| Formula | Space group | Case | Method | Remark | Result | observed |
|---|---|---|---|---|---|---|
| YIr2Si2 | I4/mmm | P = 6 GPa | DFT-r2SCAN | without LO-TO splitting | highest zone-center phonon 518 cm⁻¹ | - |
| PdNi7 | P2/m | -1.5% (001) biaxial strain | MEAM (force field) | - | volume 11.3 Å³ per atom | - |
| In2AuGaP4 | Pmm2 | -1.2% biaxial strain in the (100) plane | DFT (LDA) | - | density of states within about 0.2 eV of the Fermi level 0.361 states/eV per atom | - |
| Ge2SbAlS5 | - | sheet, -1.6% biaxial strain in its plane | DFT-HSE06 | - | calculated smallest direct gap 1.045 eV | - |
| AgInI4 | P-3m1 | - | PBE+D3(BJ) | doubtful | lattice constant c 25.85 Å | - |
| VSnSe4 | P-3m1 | sheared by +3.6% between the [1-100] and [0001] axes | PBE+D3(BJ) | - | mean distance to the nearest neighbour 2.610 Å; shortest distance from Se to its first shell of neighbours 2.542 Å; longest distance from Se to its first shell of neighbours 2.695 Å | - |
| CoNi4Si10 | Immm | -1.2% (001) biaxial strain | DFT-PBEsol | - | density of states within about 0.4 eV of the Fermi level 0.216 states/eV per atom; energy relative to the unstrained cell 3.532 meV/atom; mean in-plane stress, positive in tension -3.729 GPa | - |
| BaTiO3 | Pm-3m | in the PbTiO3 lattice | DFT-PBEsol | - | shear modulus (Hill average) 130.4 GPa; Young's modulus (Hill average) 324.8 GPa; elastic constant C11 378.8 GPa; elastic constant C12 129.6 GPa; elastic constant C44 134.3 GPa | unstrained BaTiO3 (P4mm): shear modulus = 38 GPa (ceramic, 298 K, about 99% dense, ultrasonic); unstrained BaTiO3 (cubic, Pm-3m): Young's modulus = 120 GPa (ceramic, above Tc), C11 = 214 GPa, C12 = 140 GPa, C44 = 119 GPa |
| HfZr3S8 | P1 | under uniaxial strain of -1.6% in the [100] direction | HSE06@PBE | - | calculated smallest direct gap 2.033 eV | - |
| Cs2AgBiCl6 | P4/mmm | P = 6 GPa | DFT (LDA) | - | calculated band gap 0.00 eV | Cs2AgBiCl6 (elpasolite (double perovskite), Fm-3m) at ambient pressure: band gap = 2.77 eV (powder, indirect) |
| TlGaSeTe | Fmmm | under uniaxial strain of -1% in the [100] direction | DFT-PBE | - | lattice constant a 6.673 Å; lattice constant b 11.86 Å; lattice constant c 12.12 Å; density 6.661 g/cm³; mean distance to the nearest neighbour 2.740 Å; shortest distance from Tl to its first shell of neighbours 3.336 Å | - |
| Ag3PS4 | I-42m | - | DFT-PBE | - | volume 22.2 Å³ per atom | Ag3PS4 (Pmn21): volume = 21.32 Å³/atom (diffraction) |
| Ru2Ni | C2/m | -0.5% (001) biaxial strain | DFT-PBEsol | - | volume 12.4 Å³ per atom | - |
| Ag6SiCrO8 | R3 | in the Ag6SiMoO8 lattice | DFT-PBE | doubtful | hole mass (harmonic mean over directions) 4.275 m_e | - |
| AlF3 | Pm-3m | optimized from Pm-3m input geometry | DFT-PBE | - | static dielectric constant 4.9 | AlF3 (R-3c): static permittivity = 6 |
| KAgH2O2 | Amm2 | - | SevenNet-l3i5 (machine-learned potential) | without LO-TO splitting | highest zone-center phonon 3686 cm⁻¹ | - |
| InGa3O6 | R3 | +2% (0001) biaxial strain | DFT (LDA) | - | hole mass (harmonic mean over directions) 2.304 m_e; energy relative to the unstrained cell 10.53 meV/atom; mean in-plane stress, positive in tension 8.444 GPa | - |
| CrNbO4 | I-4m2 | (001) plane strained biaxially by +3%, remaining dimensions unchanged | DFT (LDA) | - | magnetic moment 0.49 μB per atom | - |
| Cu3Au-type NbIr3 | - | - | DFT-r2SCAN | - | density of states within about 0.2 eV of the Fermi level 0.345 states/eV per atom; mean Fermi velocity 6.510 10⁵ m/s; shear modulus (Hill average) 218.1 GPa; Young's modulus (Hill average) 539.2 GPa; elastic constant C11 560.7 GPa; elastic constant C12 230.3 GPa | - |
| Ba2ZnWO6 | Fm-3m | -1.2% uniaxial strain along [110] | GLLB-SC | doubtful | electron effective mass 2.03 electron masses | - |
| Fe2P-type Pd2Ge | - | -1.5% (0001) biaxial strain | r²SCAN+rVV10 | - | density of states within about 0.2 eV of the Fermi level 0.202 states/eV per atom | - |
| LiAg7 | Fm-3m | +3% shear strain between [001] and [110] | DFT (LDA) | doubtful: the k-mesh, or the interpolation on it, may be too coarse | density of states within about 0.2 eV of the Fermi level 0.287 states/eV per atom | - |
| Ba2ScNbO6 | P4/mmm | - | SevenNet-l3i5 (machine-learned potential) | - | volume 14.6 Å³ per atom | - |
| B2 CuZn | - | - | DFT-PBEsol | - | volume 12.4 Å³ per atom | volume = 12.77 Å³/atom (diffraction) |